DFT results

| Compound | Symmetry | Case | Functional | Remark | V/N [Å³ per atom] | expt. |
|---|---|---|---|---|---|---|
| Ce2Li2O2TeS | Imma | - | r2SCAN | - | 19.1 | - |
| NaScSn2O6 | R3 | - | HSE06 | - | 12.0 | - |
| Ti4Al3 | P6/mmm | +1% uniaxial strain along [11-20] | PBEsol | - | 16.0 | - |
| CaWO4 | I41/a | - | PBEsol | - | 12.8 | volume 13.02 Å³/atom (298 K, diffraction) |
| Ca<sub>3</sub>Ga<sub>3</sub>Si<sub>2</sub>SbO<sub>14</sub> | P321 | - | MACE-MPA-0+D3(BJ) (machine-learned potential) | - | 12.5 | - |
| Cr4Zn2CAs | P-3m1 | - | PET-OMat-S (machine-learned potential) | - | 12.3 | - |
| Al<sub>4</sub>GaN<sub>4</sub>As | I-4m2 | +1.5% [001] uniaxial strain | r2SCAN | - | 12.5 | - |
| Sr<sub>3</sub>Zn | P4/mmm | (001) biaxial strain, ε = +2% | vdW-DF2 | - | 43.7 | - |
| MoTaS<sub>4</sub> | P-6m2 | -1.5% [0001] uniaxial strain | r2SCAN+rVV10 | - | 18.6 | - |
| C4H2N4S4 | C2/c | at 6 GPa | r2SCAN+D3(BJ) | - | 11.5 | C4H2N4S4 (C2/c) at ambient pressure: volume 15.05 Å³/atom (291 K, diffraction) |
| MgGeSe2 | P4/mmm | - | r2SCAN | - | 21.3 | - |
| WNb<sub>3</sub>S<sub>7</sub>Te | Pm | under 4.5 GPa pressure | GFN1-xTB (tight binding) | - | 15.7 | - |
| Pd<sub>2</sub>Pt<sub>4</sub>Ge<sub>3</sub> | Amm2 | -1% [010] uniaxial strain | PBEsol | - | 15.0 | - |
| SrCa<sub>4</sub>MgS<sub>6</sub> | C2/m | - | PBEsol | - | 22.3 | - |
| Ta3Ti2W3 | Immm | +1.6% uniaxial strain along [001] | HSE06 | - | 17.0 | - |
| Nb4GaS8 | F-43m | - | TM | - | 19.0 | volume 19.15 Å³/atom (50 K, diffraction) |
| SrYMg<sub>4</sub>Pt<sub>2</sub> | Amm2 | -1% [100] uniaxial strain | PBEsol | - | 22.4 | - |
| Pt3Au5 | Cmmm | - | PET-MAD-S 1.6 (machine-learned potential) | doubtful: it relaxed to a cell whose proportions differ from the given one's by over 8% | 16.8 | - |
| beta-CuCNS | R3m | +1.6% [11-20] uniaxial strain | PBEsol | - | 16.7 | unstrained CuCNS (Pbca): volume 16.53 Å³/atom (diffraction) |
| Ru<sub>2</sub>B<sub>3</sub> | P6<sub>3</sub>/mmc | under 15 GPa pressure | r2SCAN+rVV10 | - | 8.9 | Ru2B3 (P63/mmc) at ambient pressure: volume 9.36 Å³/atom (diffraction) |
| Ti<sub>3</sub>NbAl<sub>8</sub> | Cm | +1% [010] uniaxial strain | PBEsol | - | 15.7 | - |
| Ag5Au2 | I4/mmm | +2% biaxial strain in the (100) plane | HSE06 | - | 18.1 | - |
| WNi8 | I4/mmm | +2.4% uniaxial strain along [100] | PET-OMat-S (machine-learned potential) | - | 11.3 | - |
| Ba<sub>2</sub>Pt<sub>2</sub>Pd<sub>2</sub>P<sub>3</sub> | I-4m2 | - | PBEsol | - | 19.7 | - |
| ThSi2-type YSi2 | I41/amd | - | r2SCAN | - | 19.2 | YSi2 (P6/mmm): volume 17.71 Å³/atom (diffraction) |
| VGe2 | P6222 | -1% biaxial strain in the (0001) plane | PBEsol | - | 14.0 | - |
| CrPd<sub>5</sub>Te | P4/mmm | under 4 GPa pressure | r2SCAN | - | 16.5 | - |
| Ti<sub>5</sub>Pt<sub>4</sub>NiGe<sub>5</sub> | R3m | under 1.5 GPa pressure | r2SCAN | - | 16.9 | - |
| Y2CuAgSe4 | C2/m | C2/m order with 100% unlike pairs | r2SCAN | - | 24.6 | - |
| Zr4NiPdP2 | Pm | - | r2SCAN | - | 17.5 | - |
| Hf<sub>5</sub>As<sub>4</sub> | I4/m | - | PBEsol | - | 21.9 | - |
| ZrCrIr6 | P4/mmm | - | PBEsol | - | 14.4 | - |